Simulation summary

| Formula | Space group | Case | experiment | Method | Remark | Result |
|---|---|---|---|---|---|---|
| hcp cadmium | P6₃/mmc, no. 194 | (101̄0) plane strained biaxially by +1.5%, remaining dimensions unchanged | - | DFT (PBEsol) | doubtful | density of states within about 0.2 eV of the Fermi level 0.243 states/eV per atom; energy relative to the unstrained cell 3.956 meV/atom |
| CaPd₂As₂ | I4/mmm, no. 139 | - | - | TPSS | - | density of states within about 0.2 eV of the Fermi level 0.374 states/eV per atom |
| MoCu | P4/mmm, no. 123 | in the unit cell of AuCu | - | DFT (r2SCAN) | - | density of states within about 0.2 eV of the Fermi level 0.630 states/eV per atom; mean Fermi velocity 5.585 10⁵ m/s; Drude plasma energy (mean over directions) 6.304 eV; Drude plasma energy (in the basal plane) 6.946 eV; Drude plasma energy (along c) 4.765 eV; resistivity times mean free path, ρλ (mean over directions) 7.576 10⁻¹⁶ Ω m² |
| Mo3Al | Pm-3m | - | - | DFT (LDA) | - | density of states within about 0.2 eV of the Fermi level 0.796 states/eV per atom; mean Fermi velocity 4.432 10⁵ m/s |
| TiTaRu2 | P4/mmm | - | - | PW91 | - | density of states within about 0.2 eV of the Fermi level 0.820 states/eV per atom; mean Fermi velocity 2.951 10⁵ m/s |
| Hf2Ge | I4/mcm | -2.4% biaxial strain in the (001) plane | - | DFT (PBEsol) | doubtful: the k-mesh, or the interpolation on it, may be too coarse | density of states within about 0.2 eV of the Fermi level 0.470 states/eV per atom |
| CrB-type VB | Cmcm | - | - | DFT (PBE) | - | density of states within about 0.2 eV of the Fermi level 0.294 states/eV per atom; mean Fermi velocity 3.986 10⁵ m/s |
| B2 CdAg | - | - | - | WC | - | density of states within about 0.2 eV of the Fermi level 0.250 states/eV per atom; Drude plasma energy (mean over directions) 9.240 eV; resistivity times mean free path, ρλ (mean over directions) 8.869 10⁻¹⁶ Ω m² |
| IrCu | P6̄m2, no. 187 | - | - | DFT (PBEsol) | - | density of states within about 0.2 eV of the Fermi level 1.196 states/eV per atom; mean Fermi velocity 2.999 10⁵ m/s; shear modulus (Hill average) 96.29 GPa; Young's modulus (Hill average) 257.9 GPa; elastic constant C11 468.8 GPa; elastic constant C12 226.5 GPa |
| B1 hafnium nitride | - | +0.8% uniaxial strain parallel to [110] | HfN (Fm-3m): plasma energy 8.01 eV (film, 295 K, Drude-Lorentz fit to published optical spectra) | DFT (PBEsol) | - | density of states within about 0.2 eV of the Fermi level 0.301 states/eV per atom; mean Fermi velocity 10.96 10⁵ m/s; Drude plasma energy (mean over directions) 9.289 eV; resistivity times mean free path, ρλ (mean over directions) 6.466 10⁻¹⁶ Ω m²; energy relative to the unstrained cell 0.822 meV/atom; uniaxial stress, positive in tension 2.943 GPa |
| NbRuAl₂ | I4̄m2, no. 119 | - | - | DFT (PBEsol) | - | density of states within about 0.2 eV of the Fermi level 0.538 states/eV per atom; mean Fermi velocity 3.694 10⁵ m/s; shear modulus (Hill average) 55.44 GPa; Young's modulus (Hill average) 150.9 GPa; elastic constant C11 234.1 GPa; elastic constant C12 154.1 GPa |
| tantalum diarsenide | I4/mmm, no. 139 | - | - | DFT (LDA) | - | density of states within about 0.2 eV of the Fermi level 0.441 states/eV per atom; mean Fermi velocity 9.046 10⁵ m/s |